Computed values

Q: What does PBE give for CsTlBaTe3 (space group Cmcm)?
A: The calculated band gap is 0.34 eV.

Q: What does r²SCAN give for ZrScLuO₅ (space group Cc, no. 9)?
A: The density is 6.18 g/cm³ and the cohesive energy is 7.28 eV/atom.

Q: What does PBE give for RhNb₉ (space group Cmcm, no. 63)?
A: The volume is 18.1 Å³/atom.

Task: estimate the r²SCAN result for CrU₂ (space group P6/mmm, no. 191) (spin polarization neglected).
Answer: shear modulus 112 GPa and Young's modulus 283 GPa

Q: What does r2SCAN+U+rVV10 give for inverse spinel TiCo₂O₄ (space group P4₁22, no. 91)?
A: The net magnetic moment is 0.00 μB/atom.

Q: What does r2SCAN+D4 give for ZrTe₂I₂ (space group Cm, no. 8)?
A: The density is 4.99 g/cm³.

Q: What does r²SCAN give for AgF₄ (space group Fdd2, no. 43)?
A: The calculated least direct gap is 0.57 eV.

Task: estimate the r²SCAN result for ordered Ge₀.₅Si₀.₅H (space group P3m1, no. 156).
Answer: formation energy 0.07 eV/atom

Q: What does r²SCAN give for Rh₈Ni₁₂Mn₃B₆ (space group Fm3̄m, no. 225)?
A: The formation energy is -0.28 eV/atom.

Task: estimate the r2SCAN+rVV10 result for Os₂NaO₄ (space group P1̄, no. 2).
Answer: net magnetic moment 0.00 μB/atom

Q: What does PBE give for Mo₂Na₃Cl₉ (space group R32, no. 155)?
A: The largest atomic moment is 1.37 μB, the magnetisation is 0.00 T and the lead of parallel spins over the best other order is -130 meV per magnetic atom.

Q: What does PBEsol+DMFT at 600 K give for Mn₅Ge₃N₈ (space group P4̄, no. 81) (double counting: following, kelvin: 600)?
A: The magnetic ions' share of the states at the poorer edge of the gap by DMFT, taken as 0 if there is no gap or a wide band sets it is 0.0 %.

Q: What does r2SCAN+U give for Ba3Co2FeO8 (space group P3m1) (remark: the magnetic order is undecided)?
A: The largest atomic moment is 3.31 μB, the magnetisation is 0.11 T, the size of the spin polarisation at Fermi level is 100 % and the lead of parallel spins over the best other order is -81 meV per magnetic atom.

Task: estimate the HSE06 result for Lu₂BaO₄ (space group Pnma, no. 62) (spin polarization neglected).
Answer: formation energy -3.38 eV/atom

Task: estimate the r²SCAN result for Cd₂Cs (space group I4/mmm, no. 139).
Answer: net magnetic moment 0.00 μB/atom

Task: estimate the r²SCAN result for Ni₂Rb₂Cs₅F₁₁ (space group I4/mmm, no. 139).
Answer: calculated band gap 3.15 eV

Q: What does r²SCAN give for AlY₂Ge₂ (space group Immm, no. 71)?
A: The phonon-limited resistivity at 300 K along the best direction in r2SCAN is 17.01 μΩ cm, the ratio of the highest to the lowest resistivity by direction in r2SCAN is 2.87, the phonon-limited resistivity at 77 K by Ziman's formula in r2SCAN is 4.11 μΩ cm, the rise of the phonon-limited resistivity with temperature at 300 K in r2SCAN is 0.364 % per K, the Drude lifetime of the electrons at 300 K in r2SCAN is 8.9 fs and the plasma energy in r2SCAN is 4.44 eV.

Q: What does r²SCAN give for MgScSi (space group Pnma, no. 62)?
A: The bulk modulus is 80 GPa.

Q: What does BEEF-vdW against the same mixture give for Bi3Al2Te3I2Br7 (space group Cm) (compare: mixture) (remark: relaxed again to a volume 9% larger than its try's)?
A: The energy in BEEF-vdW above the mixture of its competing phases is 5 meV per atom.

Q: What does r²SCAN give for Ti4MnAl8 (space group Cmmm)?
A: The density is 3.70 g/cm³, the cohesive energy is 4.26 eV/atom and the states at Fermi level is 0.482 per eV per atom.

Task: estimate the r²SCAN result for KAg₃CdC₆N₆ (space group P312, no. 149).
Answer: volume 19.9 Å³/atom

Task: estimate the vdW-DF-cx result for BaI₂ (space group P4/nmm, no. 129).
Answer: net magnetic moment 0.00 μB/atom

Q: What does r²SCAN give for AlMgKF₆ (space group Imma, no. 74)?
A: The volume is 13.6 Å³/atom.

Q: What does r2SCAN+U give for CoLaO₃ (space group P2₁/c, no. 14)?
A: The formation energy is -2.55 eV/atom.
Experiment gives CoLaO3 (R-3c) a formation enthalpy of -1232 kJ/mol (powder, 298.15 K, acid solution calorimetry).

Q: What does r2SCAN+D4 give for SbSCl₉ (space group C2/m, no. 12)?
A: The net magnetic moment is 0.00 μB/atom.

Q: What does r²SCAN give for Ta₂B₉ (space group P31m, no. 157)?
A: The formation energy is 0.10 eV/atom.

Q: What does PBEsol, harmonic give for LuKO₂ (space group P6₃/mmc, no. 194) (element: Lu)?
A: The lowest optical phonon at Γ (negative if imaginary) by PBEsol is 42 cm⁻¹, the highest phonon at Γ without the LO shift by PBEsol is 498 cm⁻¹, the lowest phonon among the waves that double the cell (negative if imaginary) by PBEsol is 28 cm⁻¹, the most imaginary phonon (negative, or 0 if there is none) by PBEsol is 0 cm⁻¹, the top of the phonon spectrum by PBEsol is 515 cm⁻¹ and the mean phonon frequency by PBEsol is 258 cm⁻¹.

Task: estimate the PBE result for FeRbSiO₄ (space group Cm, no. 8).
Answer: density 3.09 g/cm³ and cohesive energy 5.32 eV/atom

Task: estimate the r²SCAN result for KN3 (space group C2/m).
Answer: volume 16.7 Å³/atom
When KN3 (I4/mcm) is measured, the volume is 16.62 Å³/atom (diffraction).

Task: estimate the HSE06 result for Ti₂La₂Ge₂O₁₁ (space group C2/m, no. 12).
Answer: calculated least direct gap 4.09 eV

Task: estimate the PBEsol+DMFT at 600 K with a fixed double counting, paramagnetic result for NiMnY (space group Imma, no. 74) (double counting: fixed, kelvin: 600).
Answer: paramagnet's gap by DMFT 0.0 eV, paramagnet's largest lasting local moment along one axis by DMFT 3.1 μB and largest instantaneous local moment along one axis by DMFT 3.39 μB

Task: estimate the r²SCAN result for ReCu₃Ba₄O₁₂ (space group R3̄m, no. 166).
Answer: density 6.95 g/cm³, energy above competing phases 52 meV/atom and cohesive energy 5.02 eV/atom